formula & symmetry & system & theory & remark & formation energy [eV per atom] & measured \\
\hline
Bi3Se4 & R-3m & - & rVV10 & - & -0.32 & formation enthalpy = -204.5 kJ/mol (powder, 298 K, EMF of concentration cells) \\
C6H8N3O5Re & P-1 & - & r²SCAN+D3(BJ) & - & -0.62 & - \\
Sc2SbS & R-3m & - & HSE06 hybrid DFT & - & -1.53 & - \\
V3Fe4 & I4/mmm & - & DFT (PBEsol) & doubtful & -0.15 & - \\
Ba4Zn3Al & Pmm2 & - & DFT (PBEsol) & - & -0.15 & - \\
V3GeN & Cmcm & - & DFT (PBEsol) & - & -0.86 & - \\
Pt2Au3 & I4/mmm & - & MACE-MPA-0 (machine-learned potential) & - & 0.05 & - \\
CdSbP & C2 & - & DFT-LDA & - & 0.01 & - \\
Zr2NbSe2Te4 & P3m1 & - & r²SCAN+D3(BJ) & - & -1.03 & - \\
MgZnInAl2 & I4mm & - & DFT (PBEsol) & - & 0.03 & - \\
TaNb2W5 & Amm2 & - & DFT (PBEsol) & - & -0.08 & - \\
Cr7Se8 & C2/m & - & DFT (PBEsol) & - & -0.34 & - \\
Cs4RbAuO2Se & P4/mmm & - & r2SCAN meta-GGA & - & -1.19 & - \\
Co3GeO4 & I-42m & - & HSE06 hybrid DFT & doubtful: it includes the strain energy of another functional's geometry & -1.20 & - \\
PdAuCu3 & C2/c & - & DFT (PBEsol) & - & -0.09 & - \\
Pb5Sn2Se7 & Immm & Immm order with 48% unlike pairs & r2SCAN meta-GGA & - & -0.60 & - \\